DFT results

compound  space group  system  functional  remark  result  experimental value
Ag2CdSiSe4  I-42m  +1% uniaxial strain along [001], other dimensions held  DFT-HSE06  -  calculated smallest direct gap 1.430 eV; energy relative to the unstrained cell 0.536 meV/atom; uniaxial stress, positive in tension 0.654 GPa  -
AuSbS  Pmn21  -  DFT-r2SCAN  doubtful: it relaxed to a cell whose proportions differ from the given one's by over 8%  volume 25.1 Å³/atom  -
Hf-V-Pt compound Hf$_2$V$_3$Pt  R$\bar{3}$m  ε_[0001] = -1.5%, uniaxial  DFT-r2SCAN  -  density of states within about 0.2 eV of the Fermi level 0.800 states/eV per atom; energy relative to the unstrained cell 2.821 meV/atom; uniaxial stress, positive in tension -3.558 GPa  -
CrAsS4  C2/m  -  r2SCAN+rVV10  -  volume 19.3 Å³/atom  -
V-Ti-Re compound V$_9$Ti$_2$Re  Cmmm  -  DFT-HSE06  -  density of states within about 0.4 eV of the Fermi level 1.002 states/eV per atom; energy of mixing from V3Re and V3Ti in the P4/mmm structure 1.105 meV/atom  -
indium copper antimonide InCuSb  F$\bar{4}$3m  -  DFT (LDA)  -  lowest optical phonon at the zone centre (negative if imaginary) 110.7 cm⁻¹  -
nickel lead oxide Ni$_2$PbO$_4$  Fd$\bar{3}$m  -  DFT-PBEsol  doubtful  formation energy -0.83 eV/atom  -
rubidium platinum selenide Rb$_2$PtSe$_2$  Immm  +3.6% biaxial strain parallel to (100)  B3LYP  -  volume 33.4 Å³/atom  -
HfZrIn  P63/mmc  -  revTPSS  -  density of states within about 0.4 eV of the Fermi level 0.999 states/eV per atom  -
Sc-Ir-Co-In compound ScIrCoIn  F$\bar{4}$3m  -  optB86b-vdW  -  formation energy -0.47 eV/atom  -
rhombohedral Al$_4$C$_3$  -  [1$\bar{1}$00] axis strained by -1.5%, remaining dimensions unchanged  PET-OMat-S (machine-learned potential)  -  energy relative to the unstrained cell 2.663 meV/atom; uniaxial stress, positive in tension -4.940 GPa  -
chalcopyrite AgAlS$_2$  -  -  DFT-PBEsol  without LO-TO splitting  highest zone-center phonon 435 cm-1  -
Ta-W-Nb compound Ta$_2$W$_2$Nb  C2/m  -  DFT-PBEsol  -  formation energy -0.05 eV/atom  -
barium zirconium tin oxide Ba$_2$ZrSnO$_6$  P4/mmm  -  MS0  -  formation energy -2.99 eV/atom  -
sodium lead iodide Na$_2$PbI$_4$  Cmmm  +2.4% biaxial strain parallel to (001)  DFT-PBEsol  -  volume 39.0 Å³/atom  -
Ag$_3$AsSe$_4$  P$\bar{4}$3m  -2.4% biaxial strain parallel to (111)  DFT-r2SCAN  -  lattice constant a 5.901 Å; density 5.783 g/cm³; mean distance to the nearest neighbour 2.469 Å; shortest distance from As to its first shell of neighbours 2.384 Å; longest distance from As to its first shell of neighbours 2.391 Å; strain normal to the (111) plane 2.833 %  -
ordered In$_{0.2}$Al$_{0.8}$P$_{0.6}$As$_{0.4}$  R3m  -  DFT-PBEsol  without LO-TO splitting  highest zone-center phonon 454 cm-1  -
Ba$_4$BiAsO$_8$  Cmmm  ε_[100] = +1.5%, uniaxial  DFT-r2SCAN  -  energy relative to the unstrained cell 1.491 meV/atom; uniaxial stress, positive in tension 1.893 GPa  -
niobium selenide NbSe  P$\bar{6}$m2  -  MACE-MPA-0 (machine-learned potential)  -  volume 17.6 Å³/atom  -
TiCoAl2  Cmmm  -  rev-vdW-DF2  -  volume 13.7 Å³/atom  -
Fe-Pd compound FePd  I4$_1$/amd  -0.5% biaxial strain parallel to (001)  PET-OMat-S (machine-learned potential)  -  lowest optical phonon at the zone centre (negative if imaginary) 151.1 cm⁻¹  -
BeCdGe2As4  I-4  -  DFT-HSE06  -  calculated band gap 1.02 eV  -
ScHBrI  R3m  -  HSE06+D3(BJ)  -  calculated smallest direct gap 3.430 eV; hole mass (harmonic mean over directions) 0.757 m_e; shear modulus (Hill average) 22.73 GPa; Young's modulus (Hill average) 56.61 GPa; elastic constant C11 116.7 GPa; elastic constant C12 30.30 GPa  -
10H-ZnS  P6$_3$mc  +1.5% biaxial strain parallel to (11$\bar{2}$0)  MACE-MPA-0 (machine-learned potential)  -  energy relative to the unstrained cell 3.510 meV/atom; mean in-plane stress, positive in tension 1.855 GPa  -
InGa2AlSb4  P-42m  -  optB88-vdW  -  bulk modulus 42 GPa  -
Cu-Sn compound Cu$_3$Sn  Pm$\bar{3}$m  -  DFT-HSE06  -  volume 14.5 Å³/atom  Cu3Sn (Cmcm): volume 14.29 Å³/atom (293 K, diffraction)
Cs2MgPbSe4  I-42m  on the lattice of Cs2MgPbTe4  PBEsol+D3  -  calculated band gap 0.97 eV  -
ordered Hf$_{0.5}$Zr$_{0.5}$SeTe  C2/m  -0.8% biaxial strain parallel to (100)  r2SCAN+rVV10  -  volume 28.3 Å³/atom  -
indium nickel bismuth antimonide In$_4$Ni$_4$BiSb$_3$  P$\bar{4}$3m  -  MACE-MPA-0 (machine-learned potential)  -  volume 21.3 Å³/atom  -
ε-MoO$_3$  -  -  r2SCAN+rVV10  -  volume 12.3 Å³/atom  MoO3 (Pnma): volume 12.68 Å³/atom (293 K, diffraction)
ordered Mg$_{0.75}$Hg$_{0.25}$S$_{0.75}$Se$_{0.25}$  Cm  -  DFT-r2SCAN  -  mean distance from the Hg site to its 4 nearest neighbours 2.582 Å  -
TaRhAgCu  F-43m  on the lattice of TaRhCoCu  HISS  -  calculated band gap 0.00 eV  -